DFT results

- CaLaZnCu (P3m1): r2SCAN formation energy -0.13 eV/atom
- AgCd2GaSe4 (I-42m, No. 121): LAK computed smallest direct gap 1.236 eV; vs lab value: AgCd2GaSe4 (Pmn21): band gap 1.7 eV (293 K, optical absorption edge)
- MgScZnSn (F-43m): r2SCAN formation energy -0.25 eV/atom
- Ru6GeSi2 (P-6): vdW-DF-C09 density of states within about 0.2 eV of the Fermi level 0.777 states/eV per atom
- Ba4N2BrI (R-3m): PET-MAD-S 1.6 (machine-learned potential) bulk modulus 39 GPa
- Fr2NaGaCl3F3 (Fmm2, No. 42): PET-MAD-S 1.6 (machine-learned potential) (remark: doubtful: the cell and its end members may not have kept one structure) energy of mixing from Fr2NaGaF6 and Fr2NaGaCl6 in the Fm-3m structure 46.36 meV/atom
- CaMgTl2BrCl5 (P1), at 3 GPa: HSE06 computed smallest direct gap 4.473 eV
- Mo2SiGe3 (Cm): BEEF-vdW formation energy -0.17 eV/atom
- epsilon-diindium trisulfide: WC volume 22.5 Å³/atom; vs lab value: volume 21.83 Å³/atom (diffraction)
- FrRbAg2Te2 (P-3m1, No. 164), [11-20]–[1-100] shear strain: +2.25%: r2SCAN lowest optical phonon at the zone centre (negative if imaginary) 34.66 cm⁻¹
- BeCuAgGeTe4 (I-4, No. 82): HSE06 shear modulus (Hill average) 23.54 GPa, Young's modulus (Hill average) 61.14 GPa, highest zone-centre vibration of the computed cell 449.0 cm⁻¹, energy of mixing from BeCu2GeTe4 and BeAg2GeTe4 in the I-42m structure 7.688 meV/atom, Poisson's ratio (Hill average) 0.299, longitudinal speed of sound in a polycrystal 3.758 km/s
- SrMgNH (R3m, No. 160): PBEsol mean electron effective mass 0.49 m_e
- Cu2MnSnS4 (I-4), on the lattice of Cu2MgSnS4: r2SCAN net magnetic moment 0.62 μB/atom; vs lab value: unstrained Cu2MnSnS4 (I-42m): saturation moment per atom 0.5875 μB (in a saturating field, 1.4 K, vibrating-sample magnetometry)
- KCuTe (P6_3/mmc, No. 194): PBEsol (remark: without LO-TO splitting) highest zone-center phonon frequency 188 cm-1
- Sn3PbGe2Si2 (C2, No. 5): r2SCAN mean distance from Sn to its 4 nearest neighbours 2.723 Å, mean distance from Pb to its 4 nearest neighbours 2.804 Å
- MnAu4 (C2/m, No. 12): HSEsol (remark: not the ground state) computed band gap 0.00 eV
- LiInS (Cmcm, No. 63): r2SCAN volume 22.6 Å³/atom
- tetragonal barium tungsten oxide, -3% equibiaxial strain in (001), other strain components zero: LMBJ computed band gap 5.83 eV
- rock-salt silver monobromide (Fm-3m, No. 225): LDA volume 21.8 Å³/atom; vs lab value: volume 24.04 Å³/atom (diffraction)
- C54 NbSi2 (Fddd): HSE06 lowest optical phonon at the zone centre (negative if imaginary) 204.2 cm⁻¹
- gamma-TiCu, [100]–[001] shear strain: +1.5%: HSE06 density of states within about 0.2 eV of the Fermi level 0.435 states/eV per atom, mean Fermi velocity 4.781 10⁵ m/s, energy relative to the unstrained cell 0.802 meV/atom, shear stress 1.185 GPa
- PbB2ZrS3O3 (P1, No. 1): HSE06 formation energy -1.70 eV/atom
- ordered Si0.5Ge0.5 (P-6m2, No. 187): HSE06 volume 21.4 Å³/atom
- Ba2IrO4 (I4/mmm, No. 139), biaxial ε_∥ = +1%, (110) plane: HSE06 (remark: without LO-TO splitting) highest zone-center phonon frequency 579 cm-1
- Zr6PtBiSb (P-6, No. 174): PBEsol formation energy -0.68 eV/atom
- W3Ge2Si4 (C222, No. 21): HSE06 computed band gap 0.27 eV
- Lu2C3N6 (R32, No. 155): r2SCAN (remark: without LO-TO splitting) highest zone-center phonon frequency 2093 cm-1; vs lab value: Lu2C3N6 (R-3c): highest zone-centre phonon 2080 cm⁻¹ (infrared)
- Ta4WRu (P4/mmm, No. 123): HSE06 (remark: doubtful: it includes the strain energy of another functional's geometry) formation energy -0.32 eV/atom
- NiWF6 (R-3, No. 148): SevenNet-l3i5 (machine-learned potential) lowest optical phonon at the zone centre (negative if imaginary) 106.8 cm⁻¹
- Ca4BaTe5 (I4/mmm): PET-OMAD-S (machine-learned potential) lowest optical phonon at the zone centre (negative if imaginary) 30.27 cm⁻¹
- Lu3AlO (Pm-3m, No. 221): HSE06 computed band gap 0.00 eV
- CaLa2Zn (P4/mmm, No. 123), biaxial ε_∥ = -1.6%, (100) plane: PBEsol+D3(BJ) (remark: doubtful) mean Fermi velocity 2.760 10⁵ m/s